DFT results

Task: estimate the PBE result for Nd3Ga3Ge2O10S3 (space group P-62c).
Answer: volume 15.8 Å³ per atom

Q: What does PBE+D3 give for cotunnite-type CaH2 (space group Pnma)?
A: The lattice constant a is 5.795 Å, the lattice constant b is 3.519 Å and the lattice constant c is 6.678 Å.
When CaH2 (Pnma) is measured, a = 5.97, b = 3.602, c = 6.834 Å (150 K, diffraction, on the paper's own axes).

Q: What does r²SCAN+rVV10 give for Ba2SmInSe5 (space group Cmc21)?
A: The volume is 30.1 Å³ per atom.
Measurements on it find a volume of 29.67 Å³/atom (153 K, diffraction).

Task: estimate the PBEsol result for CaIrO3 (space group Cmcm) (remark: in its own antiferromagnetic order).
Answer: net moment 0.00 μB per atom
As measured, it has a saturation moment per atom of 0.008 μB (polycrystal, 5 K, SQUID magnetometry).

Q: What does RPBE give for CaC2 (space group I4/mmm)?
A: The energy of formation is 0.00 eV per atom.
In experiments on it, the formation enthalpy is -0.217 eV/atom (298 K).

Q: What does LAK give for V2GeC MAX phase?
A: The bulk modulus is 195 GPa.
When it is measured, the bulk modulus is 165 GPa (MAX phase).

Q: What does vdW-DF-cx give for ZrIrSn (space group P-62c)?
A: The lattice constant a is 7.327 Å and the lattice constant c is 7.305 Å.
In experiments on it, a = 7.321, c = 7.322 Å (single crystal, single-crystal X-ray diffraction).

Task: estimate the r²SCAN-L result for Cs2AgSbCl6 double perovskite (space group Fm-3m).
Answer: lattice constant a 10.704 Å
When it is measured, a = 10.701 Å (powder X-ray diffraction).

Q: What does revPBE give for fluorite TbO2 (space group Fm-3m) (4f electrons in the valence)?
A: The energy of formation is -2.86 eV per atom.
In experiments on TbO2 (Fm-3m), the formation enthalpy is -971.5 kJ/mol, or -3.356 eV/atom (298 K).

Task: estimate the SCAN result for LiYF4 (space group I41/a).
Answer: volume 11.8 Å³ per atom
In experiments on it, the volume is 11.93 Å³/atom (diffraction).

Q: What does PBEsol give for C15 LuAl2?
A: The energy of formation is -0.49 eV per atom.

Q: What does RPBE give for Li2In2SiS6 (space group Cc)?
A: The volume is 24.3 Å³ per atom.
In the lab, it shows a volume of 21.87 Å³/atom (296 K, diffraction).